Formula, Space group, Case, Theory, Result, lab value
Sc2Pd2Sn, "R-3m, #166", -, SCAN+rVV10, density of states within about 0.4 eV of the Fermi level 0.299 states/eV per atom, -
Sr2Pd4ZnP3, "P-4m2, #115", "substitutional cadmium impurity at the palladium site (site 1 of 3), 1 in 16", vdW-DF3-opt1, density of states within about 0.4 eV of the Fermi level 0.455 states/eV per atom, -
Zr3Ta4C7, P1, -, r2SCAN, density of states within about 0.4 eV of the Fermi level 0.258 states/eV per atom, -
CaCu3Ir4O12, "Im-3, #204", "substitutional nickel impurity at the copper site, 1 in 6", SG4, density of states within about 0.4 eV of the Fermi level 0.698 states/eV per atom, -
Pt2Ge, "P31m, #157", "substitutional niobium impurity at the platinum site (11-fold site), 1 in 18", PBEsol, density of states within about 0.4 eV of the Fermi level 0.341 states/eV per atom, -
ScCoIn5, "P4/mmm, #123", -, r2SCAN+rVV10, density of states within about 0.4 eV of the Fermi level 0.379 states/eV per atom, -
TiNi4, "I4/m, #87", -, LDA, density of states within about 0.4 eV of the Fermi level 1.161 states/eV per atom, -
CoNi3Cu4, P4mm, "Mg substituting for Cu (site 2 of 3), 1 in 16", r2SCAN, density of states within about 0.4 eV of the Fermi level 0.640 states/eV per atom; spin polarisation near the Fermi level -52.12 %; net spin moment of the cell 14.36 μB; largest spin moment on one atom 1.993 μB, -
RhNiCu2Al4, "Amm2, #38", -, r2SCAN+SOC, density of states within about 0.4 eV of the Fermi level 0.304 states/eV per atom, -
Fe2PtAl3, "P4/mmm, #123", "neutral iron vacancy defect, 24-atom cell", MN15-L, density of states within about 0.4 eV of the Fermi level 0.639 states/eV per atom; spin polarisation near the Fermi level -51.82 %; net spin moment of the cell 13.79 μB; largest spin moment on one atom 2.452 μB, -
Mn3FeSe4F4, P3m1, -, r2SCAN+rVV10, density of states within about 0.4 eV of the Fermi level 0.464 states/eV per atom; spin polarisation near the Fermi level 7.97 %; largest spin moment on one atom 4.116 μB, -
Ir3RhAl4, I4/mmm, "Pb substituting for Al, 1 in 16", rev-vdW-DF2, density of states within about 0.4 eV of the Fermi level 0.264 states/eV per atom, -
Ni2AuSn2, "P3m1, #156", "neutral gold vacancy defect, 30-atom cell", PBEsol, density of states within about 0.4 eV of the Fermi level 0.426 states/eV per atom, -
Zr6MnCu, Cmmm, -, r2SCAN, density of states within about 0.4 eV of the Fermi level 0.995 states/eV per atom, -
B2 RuAl, Pm-3m, "Re substituting for Al, 1 in 16", optB88-vdW, density of states within about 0.4 eV of the Fermi level 0.669 states/eV per atom, -
Sr2PtNi3Ge4, "P-4m2, #115", "neutral germanium vacancy defect (site 1 of 3), 30-atom cell", HSE12, density of states within about 0.4 eV of the Fermi level 0.425 states/eV per atom, -
Nb4NiInC2, P-6m2, "Co substituting for Ni, 1 in 4", PBEsol, density of states within about 0.4 eV of the Fermi level 0.514 states/eV per atom, -
Ag7Sn, "Fm-3m, #225", "neutral silver vacancy defect (next to 10 Ag and 2 Sn), 32-atom cell", r2SCAN, density of states within about 0.4 eV of the Fermi level 0.280 states/eV per atom, -
SrCu2O3, "Cmmm, #65", "substitutional gold impurity at the copper site, 1 in 12", PBEsol, density of states within about 0.4 eV of the Fermi level 0.297 states/eV per atom, -
nickel monoselenide, "P63/m, #176", -, r2SCAN, density of states within about 0.4 eV of the Fermi level 0.669 states/eV per atom, -
ScTaRuIr, "F-43m, #216", -, optB88-vdW, density of states within about 0.4 eV of the Fermi level 0.852 states/eV per atom, -
FeTa2S6, "C2/m, #12", -, LDA, density of states within about 0.4 eV of the Fermi level 0.448 states/eV per atom; spin polarisation near the Fermi level -61.55 %; largest spin moment on one atom 2.168 μB, -
manganese aluminium boride MAB phase, -, -, optB88-vdW, density of states within about 0.4 eV of the Fermi level 0.583 states/eV per atom; spin polarisation near the Fermi level 12.44 %; largest spin moment on one atom 0.324 μB, "ordered moment = 0.71 μB (for Mn, 1.6 K, neutron powder diffraction)"
V5Mo4, "I4/mmm, #139", "neutral nitrogen at an interstitial site, 27-atom cell", r2SCAN+SOC, density of states within about 0.4 eV of the Fermi level 0.764 states/eV per atom, -
In5N2PAs2, "Cm, #8", "neutral arsenic vacancy defect (site 2 of 2), 30-atom cell", LDA, density of states within about 0.4 eV of the Fermi level 0.222 states/eV per atom, -
Mg2Rh5B4, "Fmmm, #69", "substitutional nitrogen impurity at the boron site, 8.33% N", rev-vdW-DF2, density of states within about 0.4 eV of the Fermi level 0.217 states/eV per atom, -
Hf5Si4, "P41212, #92", "substitutional antimony impurity at the silicon site (site 1 of 2), 1 in 16", HSE06, density of states within about 0.4 eV of the Fermi level 0.394 states/eV per atom, -
Ta6Mo5Co, "Immm, #71", "neutral carbon at an interstitial site, 24-atom cell", N12, density of states within about 0.4 eV of the Fermi level 0.646 states/eV per atom, -
Ca3Au4Zn2In2, "P-3m1, #164", -, AM05, density of states within about 0.4 eV of the Fermi level 0.473 states/eV per atom, -
L12 Ni3Ge, -, "substitutional copper impurity at the germanium site, 1 in 8", PBEsol, density of states within about 0.4 eV of the Fermi level 0.949 states/eV per atom; spin polarisation near the Fermi level -8.56 %; net spin moment of the cell 1.784 μB; largest spin moment on one atom 0.088 μB, -
BaBi4O6Cl2, "I4/mmm, #139", -, mBEEF, density of states within about 0.4 eV of the Fermi level 0.127 states/eV per atom, -
Ta2W4CN5, "P3m1, #156", "neutral nitrogen vacancy defect (site 5 of 5), 48-atom cell", PBEsol, density of states within about 0.4 eV of the Fermi level 0.380 states/eV per atom, -